DFT results

compound & symmetry & case & method & remark & result & lab value \\
\hline
Sn4GeSeTe4 & Cm & neutral Ge-on-Te antisite (site 3 of 4), 30-atom cell & RPBE & - & total spin magnetic moment of the cell 0.000 Bohr magnetons; largest on-site spin moment 0.000 Bohr magnetons & - \\
Co-Pt-Al compound Co2PtAl & I4/mmm & (1 0 0) surface plane, 9.1 Å film & EAM (force field) & - & γ_surf 1.9 J m⁻² & - \\
In2GaTe4 & P3m1 & sheet, 1 layer & DFT-LDA & - & average DOS within approximately ±0.2 eV of the Fermi level 0.500 states/eV per atom & - \\
In3Al3As5P & Cm & - & r2SCAN+D3(BJ) & - & calculated electronic band gap 1.2 eV & - \\
indium gallium sulfide (InGaS2) & - & V_{S}^{×} (next to 3 In) in a sheet, 36-atom cell & hybrid DFT (HSE06) & doubtful & ionization energy 6.2 eV & - \\
MgCdSn2O6 & R3 & - & PBE+D3(BJ) & doubtful: it includes the strain energy of another functional's geometry & E_f -1.7 eV/atom & - \\
barium cadmium antimonide (Ba3Cd2Sb4) & C2/m & - & DFT (PBE) & - & atomic volume 36 Å3/atom & volume 34.31 Å³/atom (120 K, diffraction) \\
In5AlAs2Sb4 & Pm & - & DFT (PBE) & - & E_f -0.2 eV/atom & - \\